How well do first-principles methods describe C6H8Cu2I2N2 (P-1)?

Volume: calculated: r²SCAN+rVV10 12.41 Å³/atom | measured: 13.30 Å³/atom (298 K, diffraction)